We ran DFT-PBEsol on orthorhombic ordered Zr0.5Ti0.5O2 in No. 65 (-2.4% biaxial strain parallel to (100)) and found that its computed direct band gap is 2.391 eV. Experimentally, unstrained Zr0.5Ti0.5O2 (alloy, Pbcn) has a band gap of 3.65 eV (diffuse reflectance at room temperature).
We ran DFT-r2SCAN on an atomically thin sheet of zirconium chloronitride (ZrNCl) (in-plane strain: -2.4%, biaxial) and found that its computed direct band gap is 2.499 eV.
When half-Heusler lithium zinc phosphide is calculated with GW (G0W0 from PBE), the computed direct band gap is 2.477 eV.
We ran DFT-PBE on tetragonal Ti2YCsO6 in No. 123 and found that its computed direct band gap is 1.762 eV.